When TiO2 (P42/mnm) is measured, the volume is 10.41 Å³/atom (diffraction).
Task: estimate the r2SCAN-L result for TiO2 (Ibam) (remark: doubtful: it relaxed to a cell whose proportions differ from the given one's by over 8%).
Answer: volume 17.0 Å³ per atom

Task: estimate the PBEsol result for ceria (CeO₂) (Fm-3m) (-1.5% (110) biaxial strain).
Answer: energy relative to the unstrained cell 5.686 meV/atom and mean in-plane stress, positive in tension -4.659 GPa

Experiment gives Sc2O3 (Ia-3) a volume of 11.92 Å³/atom (diffraction).
Q: What does PET-MAD-S 1.6+D3(BJ) (machine-learned potential) give for Sc2O3 (P-421c)?
A: The volume is 14.1 Å³ per atom.

Task: estimate the HSE06 result for ordered CsK₀.₅Rb₀.₅Se₀.₅S₀.₅ (I2₁2₁2₁).
Answer: highest zone-centre vibration of the computed cell 153.3 cm⁻¹ and energy of mixing from Cs2KRbS2 and Cs2KRbSe2 in the P-4m2 structure 2.126 meV/atom